Gd2B5 (P21/c): theory against experiment

### Volume
| source | value | notes |
|---|---|---|
| r2SCAN | 12.79 Å³/atom | calculated |
| measured | 12.79 Å³/atom | diffraction |

### Density
| source | value | notes |
|---|---|---|
| r2SCAN | 6.84 g/cm³ | calculated |
| measured | 6.74 g/cm³ | monoclinic, theoretical density |